* Bi5SbSeTe8 [#8], free-standing 2D crystal, N = 2 layers: r²SCAN+rVV10 calculated minimum direct energy gap 0.611 eV
* α-lithia: PBEsol incompressibility 85 GPa; vs observed: bulk modulus = 82 GPa (300 K, from elastic constants by inelastic neutron scattering)